Computed values

In3GaTe4 (space group I-42m) by DFT-LDA → ΔHf -0.25 eV/atom
Ba₂SrSeO₆ (space group R3̄), in the Ba₂SrTeO₆ lattice by DFT (PBEsol) (remark: doubtful) → direction-averaged hole mass mh (harmonic mean) 3.292 m_e
CsRbPdBr₅Cl (space group Imm2) by r2SCAN meta-GGA → ΔHf -1.31 eV/atom
Ta₂O₅ (tantalum pentoxide) (space group Cmmm), -1.5% biaxial strain parallel to (001) by PET-OMAD-S (machine-learned potential) → mean atomic volume 13.4 Å^3/atom [measured: unstrained Ta2O5 (Pmmm): volume = 12.73 Å³/atom (diffraction)]
HfSnS₂Se₂ (space group P3m1), -1.2% biaxial strain parallel to (0001) by mBJ → computed energy band gap 1.11 eV
MoVSeTe₃ (space group P3m1) by r2SCAN meta-GGA → D(E) averaged from about 0.2 eV below to about 0.2 eV above EF 0.162 states/eV per atom, spin polarization near the Fermi level 65.36 %, largest atomic spin magnetic moment 1.169 μB
ζ′-Au₅Sn, -1.5% biaxial strain parallel to (0001) by DFT (PBEsol) → D(E) averaged from about 0.2 eV below to about 0.2 eV above EF 0.234 states/eV per atom
rock-salt calcium telluride (space group Fm3̄m) by revPBE → computed direct gap Eg,dir 2.732 eV